Computed values

With HSEsol, we obtain for I on the Br site (I<sub>Br</sub>) in CuSr<sub>2</sub>O<sub>2</sub>Br in R-3m, rhombohedral (1 in 4) a computed max. energy gap near E<sub>F</sub> of 4.091 eV and a computed HOMO-LUMO energy gap ΔE<sub>HL</sub> of 4.091 eV. With HSE, we obtain for the neutral Mg self-interstitial (Mg<sub>i</sub>) in W<sub>4</sub>Zn<sub>3</sub>MgO<sub>16</sub> in P2, monoclinic (24-atom cell) a computed max. energy gap near E<sub>F</sub> of 3.127 eV, a computed HOMO-LUMO energy gap ΔE<sub>HL</sub> of 1.158 eV, a total spin magnetic moment of the cell of 0.000 μ_B and a largest on-site spin moment of 0.413 μ_B. With DD-PBE0, we obtain for the neutral C interstitial (C<sub>i</sub>) in rhombohedral cadmium metastannate (40-atom cell) a computed max. energy gap near E<sub>F</sub> of 2.445 eV and a computed HOMO-LUMO energy gap ΔE<sub>HL</sub> of 1.040 eV. When undoped CdSnO3 (ilmenite, R-3) is measured, the band gap is 3.07 eV. With HSE, we obtain for Al substituting for B (site 2 of 3) in KB3S5 in P1 (1 in 12) a computed max. energy gap near E<sub>F</sub> of 3.468 eV and a computed HOMO-LUMO energy gap ΔE<sub>HL</sub> of 3.468 eV. Calculations on neutral antisite Pt on the Ti sublattice (Pt<sub>Ti</sub>) (site 1 of 4) in Pt<sub>4</sub>Ti<sub>4</sub>GeSi<sub>3</sub> in R3m, rhombohedral (36-atom cell) with HSE (remark: doubtful) yield a computed max. energy gap near E<sub>F</sub> of 0.606 eV. Calculations on Bi on the S site (Bi<sub>S</sub>) in Cd<sub>3</sub>BeS<sub>4</sub> in P-43m, cubic (1 in 16) with GGA-PBEsol yield a computed max. energy gap near E<sub>F</sub> of 0.552 eV and a computed HOMO-LUMO energy gap ΔE<sub>HL</sub> of 0.000 eV. Calculations on ZnMgO<sub>2</sub> in P6<sub>3</sub>mc, hexagonal with r²SCAN yield a computed max. energy gap near E<sub>F</sub> of 2.244 eV and a computed HOMO-LUMO energy gap ΔE<sub>HL</sub> of 2.244 eV. Measurements on Mg0.5Zn0.5O (alloy) find a band gap of 4.5 eV (film, metastable solid solution). With GGA-PBEsol, we obtain for Cd on the In site (Cd<sub>In</sub>) (6-fold site) in magnesium indium oxide in Imma, orthorhombic (1 in 8) a computed max. energy gap near E<sub>F</sub> of 0.970 eV and a computed HOMO-LUMO energy gap ΔE<sub>HL</sub> of 0.000 eV. With DD-r2SCANH, we obtain for Ge on the P site (Ge<sub>P</sub>) (site 2 of 2) in Al<sub>5</sub>GaN<sub>4</sub>P<sub>2</sub> in Cm, monoclinic (1 in 8) (remark: doubtful: a missing or small moment may come from starting with too little spin, or none) a computed max. energy gap near E<sub>F</sub> of 0.374 eV, a computed HOMO-LUMO energy gap ΔE<sub>HL</sub> of 0.000 eV, a total spin magnetic moment of the cell of 0.000 μ_B and a largest on-site spin moment of 0.000 μ_B. With rVV10, we obtain for Cl on the Br site (Cl<sub>Br</sub>) in NbBr<sub>2</sub>I<sub>2</sub> in Immm, orthorhombic (1 in 12) a computed max. energy gap near E<sub>F</sub> of 0.760 eV and a computed HOMO-LUMO energy gap ΔE<sub>HL</sub> of 0.760 eV. Calculations on a neutral Ge vacancy defect (Vac<sub>Ge</sub>) (site 5 of 5) in Ge<sub>5</sub>S<sub>2</sub>Se<sub>2</sub>Te in Cm, monoclinic (30-atom cell) with rev-vdW-DF2 yield a computed max. energy gap near E<sub>F</sub> of 0.492 eV and a computed HOMO-LUMO energy gap ΔE<sub>HL</sub> of 0.000 eV. With HSE06+D3(BJ), we obtain for SnHfS<sub>3</sub>Se in P-1, triclinic a computed max. energy gap near E<sub>F</sub> of 1.222 eV and a computed HOMO-LUMO energy gap ΔE<sub>HL</sub> of 1.222 eV. With r2SCANh, we obtain for Si on the Bi site (Si<sub>Bi</sub>) in BiLuBa<sub>2</sub>O<sub>6</sub> in C2/m, monoclinic (1 in 4) a computed max. energy gap near E<sub>F</sub> of 2.341 eV, a computed HOMO-LUMO energy gap ΔE<sub>HL</sub> of 0.675 eV, a total spin magnetic moment of the cell of 1 μ_B and a largest on-site spin moment of 0.224 μ_B. With LDA, we obtain for a neutral Zn-on-Mg antisite in MgCd2ZnS4 in I-4 (32-atom cell) a computed max. energy gap near E<sub>F</sub> of 1.636 eV and a computed HOMO-LUMO energy gap ΔE<sub>HL</sub> of 1.636 eV. With HSE06+D3(BJ), we obtain for Se on the S site (Se<sub>S</sub>) (site 7 of 7) in W<sub>4</sub>S<sub>7</sub>Te in Pm, monoclinic (1 in 28) a computed max. energy gap near E<sub>F</sub> of 1.271 eV and a computed HOMO-LUMO energy gap ΔE<sub>HL</sub> of 1.271 eV. Calculations on neutral antisite As on the Na sublattice (As<sub>Na</sub>) in NaAsS<sub>2</sub> in Cc, monoclinic (32-atom cell) with DD-RSH-CAM yield a computed max. energy gap near E<sub>F</sub> of 1.928 eV and a computed HOMO-LUMO energy gap ΔE<sub>HL</sub> of 1.928 eV. In experiments on undoped NaAsS2 (P21/c), the band gap is 2.23 eV. Calculations on a neutral Se vacancy (site 2 of 3) in a sheet of HfSeTe (27-atom cell) with r²SCAN yield a computed max. energy gap near E<sub>F</sub> of 0.536 eV and a computed HOMO-LUMO energy gap ΔE<sub>HL</sub> of 0.000 eV. Calculations on magnesium orthosilicate in Fd-3m, cubic with optB88-vdW yield a computed max. energy gap near E<sub>F</sub> of 5.158 eV and a computed HOMO-LUMO energy gap ΔE<sub>HL</sub> of 5.158 eV. In the lab, Mg2SiO4 (forsterite, Pnma) shows a band gap of 8.7 eV (300 K, normal-incidence specular reflectance). With DD-r2SCANH, we obtain for Sr2ZrTiO6 in C2/m a computed max. energy gap near E<sub>F</sub> of 4.878 eV and a computed HOMO-LUMO energy gap ΔE<sub>HL</sub> of 4.878 eV. Calculations on Ag substituting for Mg in MgSc2SnO6 in R3 (1 in 4) with MS1 yield a computed max. energy gap near E<sub>F</sub> of 2.536 eV and a computed HOMO-LUMO energy gap ΔE<sub>HL</sub> of 0.000 eV. Calculations on vanadium on the Ti site in TiSnO<sub>3</sub> in P-1, triclinic (1 in 6) with rVV10 (remark: doubtful: it relaxed to a cell whose proportions differ from the given one's by over 8%) yield a computed max. energy gap near E<sub>F</sub> of 0.382 eV and a computed HOMO-LUMO energy gap ΔE<sub>HL</sub> of 0.207 eV. When undoped TiSnO3 (R-3) is measured, the band gap is 1.82 eV (powder, diffuse reflectance). With r²SCAN, we obtain for Pb substituting for Al (site 2 of 5) in Al5B2P2As5 in R3m (1 in 15) a computed max. energy gap near E<sub>F</sub> of 0.516 eV and a computed HOMO-LUMO energy gap ΔE<sub>HL</sub> of 0.000 eV. Calculations on Ba2ZnO2Cl2 in C2/m with DD-r2SCANH yield a computed max. energy gap near E<sub>F</sub> of 6.993 eV and a computed HOMO-LUMO energy gap ΔE<sub>HL</sub> of 6.993 eV. With B3LYP, we obtain for SnZn<sub>2</sub>GeN<sub>4</sub> in Pmn2<sub>1</sub>, orthorhombic a computed max. energy gap near E<sub>F</sub> of 2.175 eV and a computed HOMO-LUMO energy gap ΔE<sub>HL</sub> of 2.175 eV.